DFT results

Calculations on iron phosphorus trisulfide (C2/m) (+0.75% biaxial strain parallel to (001)) with rVV10 yield a volume of 19.9 Å³/atom. Measurements on unstrained FePS3 (C2/m) find a volume of 19.73 Å³/atom (diffraction).
With r2SCAN+rVV10, we obtain for W<sub>6</sub>AlSiC<sub>4</sub> (P-6m2) a density of states N(E) averaged over approximately E<sub>F</sub> ± 0.4 eV of 0.582 states/eV per atom.
Calculations on PbHgS2 (P3m1) with rVV10 yield an E<sub>form</sub> of -0.29 eV atom⁻¹.
Calculations on ordered Ga<sub>0.5</sub>Al<sub>0.5</sub>As<sub>0.5</sub>Sb<sub>0.5</sub> (R3m) ((0001) biaxial strain, ε<sub>∥</sub> = +1.6%, ε<sub>⊥</sub> = 0) with PBE (remark: doubtful: the gap is so narrow that the bands may be crossed or inverted) yield a theoretical band gap E<sub>g</sub> of 0.14 eV.